DFT results

PBE0@PBE run on As3N5 (space group Imm2, orthorhombic), (100) plane strained biaxially by -2.4% finished: computed smallest direct gap = 3.486 eV
PBE+SOC run on RbAu (space group Pm-3m, cubic), in the CsAu lattice finished: computed smallest direct gap = 1.744 eV
HSE06@PBE run on GeHf2O6 (space group C222, orthorhombic), P = 0.5 GPa finished: computed smallest direct gap = 6.221 eV
DFT-PBEsol run on Ga5AlN6 (space group Cm, monoclinic), (001) plane strained biaxially by -3.6% finished: computed smallest direct gap = 2.357 eV
PBE0@PBE run on Mg2Cd3Zn3O8 (space group P3m1), +2.4% uniaxial strain along [0001], other dimensions held finished: computed smallest direct gap = 2.361 eV
DFT-PBE run on MgCdGa4O8 (space group F-43m), +2% biaxial strain in the (001) plane, other dimensions held finished: computed smallest direct gap = 1.898 eV
GW (G₀W₀@PBE) run on CdI2-type SnSe2, (0001) plane strained biaxially by -1% finished: computed smallest direct gap = 1.623 eV [expt.: unstrained SnSe2 (CdI2 type (C6), P-3m1): smallest direct gap 1.62 eV (direct transition, optical absorption)]
DFT-r2SCAN run on β-Si3N4 (space group P63/m), started as P63/m finished: computed smallest direct gap = 5.204 eV [expt.: Si3N4 (Fd-3m): band gap 5.05 eV]
DFT-PBE run on Cu2GaAlSe4 (space group I-4, tetragonal), under uniaxial strain of -1.5% in the [100] direction finished: computed smallest direct gap = 0.568 eV
DFT-PBE run on SnGe2O6 (space group C2, monoclinic), (001) plane strained biaxially by -1.2% finished: computed smallest direct gap = 2.620 eV
DFT-HSE06 run on wurtzite AlN finished: computed smallest direct gap = 5.343 eV [expt.: band gap 6.2 eV (wurtzite, 298 K)]
DFT-PBE run on Rb3Au3Sb2 (space group R-3m, rhombohedral), under uniaxial strain of -2.25% in the [0001] direction finished: computed smallest direct gap = 1.142 eV